Simulation summary

| crystal | symmetry | system | method | remark | result | experiment |
|---|---|---|---|---|---|---|
| Bi2SSeTe | - | sheet, -0.75% biaxial strain in its plane | r2SCAN meta-GGA | without LO-TO splitting | highest optical phonon frequency at Γ 234 cm^-1 | - |
| BaReO₃ | P6₃mc | - | GGA-PBEsol | - | volume 15.3 Å3/atom | - |
| Mg3Cd5O8 | Pm | - | SevenNet-0 (machine-learned potential) | - | E_f -1.61 eV per atom | - |
| WO₂Te | P4/mmm | - | PET-OMat-S (machine-learned potential) | - | C44 24.15 GPa | - |
| Li₃Fe₄NiO₈ | C2/m | - | PBE+U | - | largest local magnetic moment (spin contribution) 4.270 μ_B | - |
| cubic lanthanum ferrite | Pm3̄m | - | PW91 | - | density of states N(E) averaged over approximately EF ± 0.2 eV 0.499 states/eV per atom; near-EF spin polarization -59.00 %; largest local magnetic moment (spin contribution) 2.533 μ_B | LaFeO3 (orthorhombic perovskite, Pnma): ordered moment 4.6 μB (for Fe) |
| antifluorite magnesium germanide | - | fixed Mg₂Si cell | AM05 | - | theoretical minimum vertical band gap 1.120 eV | unstrained Mg2Ge (antifluorite, Fm-3m): smallest direct gap 1.64 eV (E0 transition at k = 0, tentative assignment, electroreflectance) |
| NaTi₂CSb | P4/mmm | - | rSCAN | - | density of states N(E) averaged over approximately EF ± 0.2 eV 0.776 states/eV per atom | - |
| 2H-WSSe | - | shear strain of +1.8% between the [0001] and [112̄0] directions | PBE+D3(BJ) | - | mean nearest-neighbour (NN) spacing 2.450 Å; d_min(Se–first shell) 2.529 Å; distance from selenium to the furthest atom in its first coordination sphere 2.532 Å | - |
| Cs₄SnPI₃ | P6̄m2 | - | PBE+D3 | - | E_f -1.13 eV per atom | - |
| LiCuBi2S6 | R3 | - | r2SCAN meta-GGA | - | theoretical energy gap 0.00 eV | - |
| BiTeI | - | sheet, -0.75% biaxial strain in its plane | GGA-PBE | doubtful | EA 4.05 eV | - |
| ordered Ba₀.₅Ca₀.₅FCl | R3m | - | SevenNet-l3i5 (machine-learned potential) | - | softest optical mode frequency at q = 0 (negative if unstable) 45.32 cm^-1 | - |
| TiSeTe | Pm | - | r2SCAN+rVV10 | - | density of states N(E) averaged over approximately EF ± 0.4 eV 0.375 states/eV per atom | - |
| zinc-blende mercury telluride | - | - | GGA-PBE | doubtful | calculated density 7.392 g/cm³ | density 8.08 g/cm³ (single crystal, 298 K) |
| IrCoAl2 | Fm-3m | +1% uniaxial strain along [111] | GGA-PBE | - | density of states N(E) averaged over approximately EF ± 0.2 eV 0.393 states/eV per atom; average vF 3.549 10⁵ m/s | - |
| ordered W₀.₇₅Mo₀.₂₅Se₁.₅Te₀.₅ | Pmm2 | shear strain of +3.6% between the [010] and [001] directions | PBE+D3(BJ) | - | effective mass of electrons 0.67 m_0 | - |
| La₂ScTiO₆ | P4/mmm | at 2 GPa | GGA-PBE | doubtful | largest local magnetic moment (spin contribution) 0.243 μ_B | - |
| ordered Ga₀.₂Al₀.₈Sb | Cm | - | MACE-MPA-0 (machine-learned potential) | - | E_f -0.17 eV per atom | - |
| Pb₂ZnS₂Se | P3m1 | - | revPBE | - | effective mass of electrons 0.24 m_0 | - |
| zirconium silicate | F4̄3m | - | GGA-PBE | - | volume 23.7 Å3/atom | ZrSiO4 (I41/amd): volume 10.93 Å³/atom (diffraction) |
| AgCuAu | I4mm | - | PET-OMAD-S (machine-learned potential) | - | C44 53.53 GPa; Poisson's ratio from the Hill-averaged bulk and shear moduli 0.372; longitudinal sound velocity vl (polycrystalline) 3.754 km/s; shear sound speed (polycrystalline) 1.697 km/s; Debye temperature from elastic wave velocities 231.0 K | - |
| NbW₃S₂Se₆ | P3m1 | +2.4% equibiaxial strain in (0001) | r2SCAN+D3(BJ) | - | volume 21.0 Å3/atom | - |
| SnSTe | P2₁/m | +3% equibiaxial strain in (010) | PBE+D3(BJ) | - | density of states N(E) averaged over approximately EF ± 0.2 eV 0.267 states/eV per atom; E(ε) − E(0) 7.836 meV per atom; average in-plane stress (tensile positive) 1.585 GPa | - |